{"formula": "gold gallium selenide AuGaSe2", "sg": "P3m1", "xc": "PBEsol", "density of states N(E) averaged over approximately EF ± 0.2 eV [states/eV per atom]": 0.297, "average band velocity magnitude at EF [10⁵ m/s]": 2.989}
{"formula": "BeHgF3", "sg": "Pm-3m", "xc": "MACE-MPA-0 (machine-learned potential)", "mean atomic volume [A^3/atom]": 12}
{"formula": "magnesium mercury zinc sulfide MgHg2ZnS4", "sg": "P3m1", "xc": "GLLB-SC", "calculated direct gap Eg,dir [eV]": 1.094}
{"formula": "GeMo2Si7Ta2", "sg": "Imm2", "xc": "r2SCAN+rVV10", "density of states N(E) averaged over approximately EF ± 0.4 eV [states/eV per atom]": 0.269}
{"formula": "lithium aluminum iron selenide LiAlFe4Se8", "sg": "F-43m", "xc": "SevenNet-l3i5 (machine-learned potential)", "incompressibility [GPa]": 71}
{"formula": "Mo-Ru compound MoRu", "sg": "Pm-3m", "xc": "PBE", "remark": "doubtful", "magnetic moment per atom [μB per atom]": 0.4}
{"formula": "CoNi4Si10", "sg": "R-3m", "case": "+1% uniaxial strain along [0001]", "xc": "GFN1-xTB (tight binding)", "energy relative to the unstrained structure [meV per atom]": 0.292, "uniaxial stress σ (positive in tension) [GPa]": 0.575}
{"formula": "CHf2N", "sg": "P4/mmm", "case": "under biaxial strain of -2.4% in the (001) plane, other dimensions fixed", "xc": "PBEsol", "remark": "without LO-TO splitting", "top zone-centre optical mode [cm^-1]": 616}
{"formula": "Na3NbSe4", "sg": "I-43m", "xc": "LDA", "remark": "without LO-TO splitting", "top zone-centre optical mode [cm^-1]": 302}
{"formula": "zirconium titanium nitride Zr2TiN3", "sg": "C2/m", "xc": "PET-MAD-S 1.6 (machine-learned potential)", "remark": "without LO-TO splitting", "top zone-centre optical mode [cm^-1]": 538}
{"formula": "SeTeZn2", "sg": "P3m1", "xc": "Stillinger-Weber (force field)", "mean atomic volume [A^3/atom]": 26}
{"formula": "As2In3Sb", "sg": "I-4m2", "xc": "PBEsol", "remark": "doubtful", "Hill-averaged shear modulus GH [GPa]": 22.53, "Hill Young's modulus EH [GPa]": 58.86, "second-order elastic constant C11 [GPa]": 83.46, "second-order elastic constant C12 [GPa]": 28.81, "second-order elastic constant C13 [GPa]": 39.93, "second-order elastic constant C33 [GPa]": 71.22}
{"formula": "Mg2Cd3Sn3O8", "sg": "C2", "xc": "SevenNet-0+D3(BJ) (machine-learned potential)", "remark": "doubtful: it relaxed to a cell whose proportions differ from the given one's by over 8%; without LO-TO splitting", "top zone-centre optical mode [cm^-1]": 532}
{"formula": "PtSSe", "sg": "P-6m2", "xc": "optB88-vdW", "density of states N(E) averaged over approximately EF ± 0.2 eV [states/eV per atom]": 0.656}
{"formula": "Ti-Ta-Nb-Al compound Ti4TaNb2Al9", "sg": "Pmmm", "case": "(010)-plane biaxial strain: +2%", "xc": "LDA", "lattice parameter a [Å]": 5.664, "unit-cell parameter b [Å]": 5.497, "lattice parameter c [Å]": 8.238, "mass density [g cm⁻³]": 5.186, "average nearest-neighbor distance [Å]": 2.744, "minimum first-shell distance around Ti [Å]": 2.749}
{"formula": "Ta2Nb2AsBi3", "sg": "C2", "case": "-1% biaxial strain in the (001) plane", "xc": "PBE", "density of states N(E) averaged over approximately EF ± 0.2 eV [states/eV per atom]": 0.261}
{"formula": "CrMnPGe", "sg": "P3m1", "xc": "PBE", "remark": "not the ground state", "magnetic moment per atom [μB per atom]": 0.6}
{"formula": "As2FeNi2O8", "sg": "Cmce", "xc": "PBE+U", "mean atomic volume [A^3/atom]": 11}
{"formula": "rutile GeO2", "sg": "P42/mnm", "case": "pressurized to 3 GPa", "xc": "PBEsol", "ε(0)": 13, "experimental value": "GeO2 (P42/mnm) at ambient pressure: static permittivity = 14.5 (single crystal, in the basal plane, infrared reflectance)"}
{"formula": "iron nickel boride Fe3NiB2", "sg": "Cmcm", "case": "(001)-plane biaxial strain: -2%", "xc": "r2SCAN", "mean atomic volume [A^3/atom]": 9}
{"formula": "C6HfSi5", "sg": "P3m1", "xc": "PBE", "remark": "doubtful", "mh* (harmonic average over directions) [m₀]": 0.845}
{"formula": "silver copper tin antimonide Ag3Cu3SnSb", "sg": "Pmm2", "xc": "PBEsol", "largest Ag–ligand distance in the first coordination shell [Å]": 3.070}
{"formula": "Cd3Hg2S2Te3", "sg": "Cm", "xc": "Stillinger-Weber (force field)", "remark": "without LO-TO splitting", "top zone-centre optical mode [cm^-1]": 344}
{"formula": "hafnium zirconium nitride HfZrN", "sg": "Cmmm", "case": "(100)-plane biaxial strain: -0.8%", "xc": "PBEsol", "lattice parameter a [Å]": 7.500, "unit-cell parameter b [Å]": 7.551, "lattice parameter c [Å]": 3.221, "mass density [g cm⁻³]": 10.33, "average nearest-neighbor distance [Å]": 2.222, "minimum first-shell distance around N [Å]": 2.217}
{"formula": "NaNO3", "sg": "R32", "case": "+4.5% shear strain between [1-100] and [0001]", "xc": "GLLB-SC", "calculated direct gap Eg,dir [eV]": 5.800}
{"formula": "molybdenum phosphide MoP", "sg": "P63/mmc", "case": "(10-10)-plane biaxial strain: -1.5%", "xc": "r2SCAN", "density of states N(E) averaged over approximately EF ± 0.2 eV [states/eV per atom]": 0.397}
{"formula": "Sr2HfZrO6", "sg": "P4/mcc", "xc": "PBEsol", "effective mass of electrons [m₀]": 0.68}
{"formula": "hafnium scandium nitride HfSc3N4", "sg": "Pm-3m", "xc": "PBEsol", "mean atomic volume [A^3/atom]": 11}
{"formula": "niobium arsenide NbAs", "sg": "I41md", "case": "(001)-plane biaxial strain: -1%", "xc": "PBEsol", "mean atomic volume [A^3/atom]": 17, "experimental value": "unstrained NbAs (I41md): volume = 17.39 Å³/atom (diffraction)"}
{"formula": "B2CCeNi2", "sg": "I4/mmm", "xc": "PBEsol", "mean atomic volume [A^3/atom]": 11}
{"formula": "niobium oxide Nb2O5", "sg": "Pmmn", "xc": "PBEsol", "calculated E_gap [eV]": 2.1, "experimental value": "Nb2O5 (phase not stated): band gap = 3.4 eV (n-type)"}
{"formula": "B1-MoN", "sg": "Fm-3m", "xc": "r2SCAN", "remark": "doubtful: it includes the strain energy of another functional's geometry", "E − E(P63mc) [meV per atom]": 425.2}